formula	space group	case	functional	remark	result	observed
TiGeTe6	C2/m, no. 12	H_i center	the study of a defect (r2SCAN+rVV10, against HSE06's band edges)	-	defect's formation energy in mid-gap, under the growth that favours it 1.58 eV	-
TiNbC2	R-3m	(10-14) surface, sites: 2	the study of adsorption in the RPA (on RPBE's orbitals and r2SCAN's structures)	-	adsorption energy of CO in the RPA -0.52 eV	-
WB4	P6_3/mmc, no. 194	-	DFT (PBEsol)	-	net moment 0.00 μB per atom	-
Cu7Ag(100)	Fm-3m, no. 225	-	r2SCAN meta-GGA	-	surface energy 1.52 J/m²	-
Hf3Mo2Ge3	P63/mcm	-	r2SCAN meta-GGA	-	calculated band gap 0.00 eV	-
ZnHf3N2	P63/mmc	neutral Zn vacancy	r2SCAN meta-GGA	-	change of the net moment by a vacancy 0.00 μB	-
TlF3	Pnma, no. 62	-	r2SCAN meta-GGA	-	calculated band gap 1.98 eV	-
BiTa3Nb8O28F4(021)	Cmmm, no. 65	-	r2SCAN meta-GGA	-	surface energy 0.74 J/m²	-
BaY2PdO5	P4/mbm	-	HSEsol	-	calculated least direct gap 4.26 eV; calculated band gap with spin-orbit coupling 4.10 eV; density 6.92 g/cm³; energy above competing phases 0 meV/atom	-
SrCu4Sn2(100)	I4/mcm, no. 140	-	RPBE	-	adsorption energy of O by RPBE 0.058 eV; adsorption energy of OOH by RPBE 2.50 eV; adsorption energy of O less that of OOH by RPBE -2.44 eV	-
Y2SbS	Pnma, no. 62	-	DFT (PBEsol)	-	bulk modulus 77 GPa	-
1T-SiTe2(01-13)	P-3m1, no. 164	-	r2SCAN+rVV10	-	surface energy 0.18 J/m²	-
Ag8Cu8Hg7MnGe8S32	I-4	-	r2SCANh	the magnetic order is undecided	largest atomic moment 4.33 μB; magnetisation 0.04 T	-
Ag2In2Te3S	C2	-	G0W0 with spin-orbit coupling	-	calculated band gap 0.98 eV	-
Zr4SiAs(112)	P4/mcc, no. 124	-	r2SCAN meta-GGA	-	work function 3.40 eV	-
MnTi15S32	Cm, no. 8	-	r2SCAN meta-GGA	-	density 3.17 g/cm³; energy above competing phases 21 meV/atom; cohesive energy 4.93 eV/atom	-
Sr2PdSn6	Cmce	(100) surface	DFT (PBEsol)	-	surface energy 0.79 J/m²	-
Hf4Ni15Al	P4/mmm, no. 123	-	r2SCAN+rVV10	-	energy of formation -0.48 eV per atom	-
MgSiO3	C2/c, no. 15	-	r2SCAN meta-GGA	-	electronic permittivity 2.62; lowest optical vibration at Γ -106 cm⁻¹; highest vibration at Γ, with the longitudinal shift 1183 cm⁻¹	MgSiO3 (Pbca): electronic permittivity = 2.76 (along a, 60 K, polarised infrared reflectance)
ScTiGe4(001)	Amm2, no. 38	-	r2SCAN+rVV10	-	surface energy 1.57 J/m²	-
TiZnGa2	P4/mmm, no. 123	-	r2SCAN+rVV10	-	volume 14.7 Å³ per atom	-
BiSc3Te2	Immm, no. 71	-	r2SCAN+rVV10	-	energy of formation -1.16 eV per atom	-
Sr5Al10Si14O48	P1, no. 1	-	HSE06 hybrid DFT	-	net moment 0.00 μB per atom	-
Fe2Ni	Cmcm	(010) surface	r2SCAN meta-GGA	-	work function 4.59 eV	-